Calculated properties

MS-PBEl gives C54 titanium disilicide (Fddd) ((001)-plane biaxial strain: -3.6%) a volume per atom of 13.2 Å³/atom. When unstrained TiSi2 (Fddd) is measured, the volume is 14.14 Å³/atom (diffraction).

r²SCAN predicts that BaCdH₂O₂F₂ (Pm) has an effective mass of electrons of 0.48 m0.

GGA-PBEsol predicts that VPtGe (P2₁/m) ((100)-plane biaxial strain: +1.5%) has a density of states N(E) averaged over approximately E_F ± 0.2 eV of 0.545 states/eV per atom, a strain energy of 5.372 meV per atom and an average in-plane stress (σ_xx + σ_yy)/2 (tensile > 0) of 3.822 GPa.

GGA-PBEsol predicts that CuHg2BSe4 (I-4) has a formation energy of -0.15 eV/atom.

evGW0@r2SCAN predicts that palladium diphosphide (C2/c) (-0.8% [001] uniaxial strain) has a calculated E_gap of 0.58 eV. As measured, unstrained PdP2 (C2/c) has a band gap of 0.65 eV.

GGA-PBEsol predicts that SrCaZnAs₂ (Cmc2₁) has a lowest Γ-point phonon frequency excluding acoustic modes (imaginary reported as negative) of 77.45 cm⁻¹.

r²SCAN gives PtAu₂Cu₉ (P3̄m1) a formation energy of -0.09 eV/atom.

LDA predicts that LuRhH₆ (R3̄m) has a lowest Γ-point phonon frequency excluding acoustic modes (imaginary reported as negative) of 60.87 cm⁻¹.